Computed values

Compound, Symmetry, System, Functional, Total magnetic moment per atom [Bohr magnetons per atom], observed
PdNi3, Imm2, spins ferromagnetic, DFT (PBEsol), 0.6, "Ni0.75Pd0.25 (alloy, Fm-3m): saturation moment per atom = 0.59 μB"